{"formula": "Sr₂Cu₂SeSF₂", "sg": "#99", "xc": "r²SCAN", "atomic volume [Å3/atom]": 17.5}
{"formula": "NaLa(SO₄)₂ (sodium lanthanum sulfate)", "sg": "#2", "experimental value": "volume 12.27 Å³/atom (diffraction)", "xc": "r²SCAN", "atomic volume [Å3/atom]": 12.6}
{"formula": "CuVF₆", "sg": "#2", "xc": "r²SCAN", "atomic volume [Å3/atom]": 12.1}
{"formula": "FeSiF6", "sg": "P-1", "xc": "r2SCAN+U", "atomic volume [Å3/atom]": 11.4}
{"formula": "Hg₄Se₃S", "sg": "#31", "xc": "r2SCAN+rVV10", "atomic volume [Å3/atom]": 28.1}
{"formula": "PrCl2F", "sg": "P63/mmc", "xc": "r2SCAN+rVV10", "atomic volume [Å3/atom]": 23.3}
{"formula": "Mg2ZnO3", "sg": "Cmc21", "xc": "r²SCAN", "atomic volume [Å3/atom]": 11.8}
{"formula": "NiSnTeO₆", "sg": "#163", "xc": "r2SCAN+U", "atomic volume [Å3/atom]": 11.0}